compound, symmetry, case, method, remark, result, measured
ScCuSn, No. 216, -, GGA-PBEsol, -, volume 19.4 Å³/atom, -
zinc-blende ZnS, F-43m, -1.5% uniaxial strain along [001], Stillinger-Weber (force field), -, volume 19.7 Å³/atom, unstrained ZnS (F-43m): volume = 19.84 Å³/atom (diffraction)
Ir₂CuAl, No. 156, -, r²SCAN, -, elastic Debye temperature 400.2 K, -
ScInN2, R-3m, -, GGA-PBEsol, -, volume 11.8 Å³/atom, -
3C-SiC, F-43m, at 6 GPa, GLLB-SC, -, hole mass (harmonic mean over directions) 0.516 m_e, "SiC (3C, F-43m) at ambient pressure: hole mass = 0.45 m_e"
Na2O, Fm-3m, -, GGA-PBEsol, -, static dielectric constant 7.3, static permittivity = 15 (at 450 MHz)
antiperovskite Sc₃InB, -, -, GGA-PBEsol, -, Poisson's ratio (Hill average) 0.219; longitudinal speed of sound in a polycrystal 6.048 km/s; transverse speed of sound in a polycrystal 3.628 km/s; elastic Debye temperature 440.6 K, -
T2-MgAl₂C₂, -, -0.8% biaxial strain in the (11-20) plane, PET-OMat-S (machine-learned potential), -, "energy relative to the unstrained cell 1.479 meV/atom; mean in-plane stress, positive in tension -2.487 GPa", -
ZrPtGe, F-43m, -, GGA-PBEsol, without LO-TO splitting, highest zone-center phonon 213 cm-1, -
hcp Cd, P63/mmc, -, GGA-PBEsol, -, density of states within about 0.4 eV of the Fermi level 0.268 states/eV per atom, -
omega-phase titanium, -, -, PET-OMAD-S (machine-learned potential), -, volume 16.5 Å³/atom, Ti (P63/mmc): volume = 17.64 Å³/atom (diffraction)
fluorite-type AuGa₂, -, -, GGA-PBE, -, bulk modulus 67 GPa, -